{"formula": "perovskite potassium trifluoromagnesate", "case": "at p = 3 GPa", "xc": "GGA-PBEsol", "remark": "doubtful", "hole effective mass m_h* harmonically averaged over directions [m_0]": 2.363}
{"formula": "rock-salt magnesium selenide", "sg": "Fm-3m, No. 225", "case": "[110] axis strained uniaxially by +3%", "xc": "GGA-PBEsol", "hole effective mass m_h* harmonically averaged over directions [m_0]": 0.326, "polycrystalline shear modulus in the Voigt-Reuss-Hill approximation [GPa]": 42.22, "E_Hill [GPa]": 102.8, "energy relative to the unstrained structure [meV atom⁻¹]": 5.643, "uniaxial stress (+ tensile, − compressive) [GPa]": 2.910}
{"formula": "3C-carborundum", "sg": "F-43m, No. 216", "case": "[001] axis strained uniaxially by -1%", "xc": "GFN1-xTB (tight binding)", "hole effective mass m_h* harmonically averaged over directions [m_0]": 0.726, "energy relative to the unstrained structure [meV atom⁻¹]": 0.860, "uniaxial stress (+ tensile, − compressive) [GPa]": -2.430, "experiment": "unstrained SiC (3C, F-43m): hole mass 0.45 m_e"}
{"formula": "rutile SnO2", "sg": "P42/mnm", "case": "+1.5% biaxial strain in the (001) plane", "xc": "GGA-PBEsol", "hole effective mass m_h* harmonically averaged over directions [m_0]": 1.450, "energy relative to the unstrained structure [meV atom⁻¹]": 4.530, "average in-plane stress (σ_xx + σ_yy)/2 (tensile > 0) [GPa]": 4.054}
{"formula": "InB3N4", "sg": "P-43m, No. 215", "xc": "GGA-PBEsol", "remark": "doubtful", "hole effective mass m_h* harmonically averaged over directions [m_0]": 1.042}
{"formula": "SrAlGeH", "sg": "P3m1", "case": "+2% biaxial strain in the (0001) plane, other dimensions held", "xc": "GGA-PBEsol", "hole effective mass m_h* harmonically averaged over directions [m_0]": 0.719, "energy relative to the unstrained structure [meV atom⁻¹]": 8.028, "average in-plane stress (σ_xx + σ_yy)/2 (tensile > 0) [GPa]": 3.296}
{"formula": "B8P7N", "sg": "P3m1, No. 156", "xc": "mBJ", "hole effective mass m_h* harmonically averaged over directions [m_0]": 0.399}
{"formula": "cubic zinc telluride", "xc": "GGA-PBEsol", "hole effective mass m_h* harmonically averaged over directions [m_0]": 0.182, "polycrystalline shear modulus in the Voigt-Reuss-Hill approximation [GPa]": 24.19, "E_Hill [GPa]": 62.61, "C11 [GPa]": 71.63, "C12 [GPa]": 40.26, "experiment": "hole mass 0.6 m_e (300 K), shear modulus 23.4 GPa, Young's modulus 61 GPa (literature aggregate value), C11 71.3 GPa (cubic), C12 40.7 GPa (300 K)"}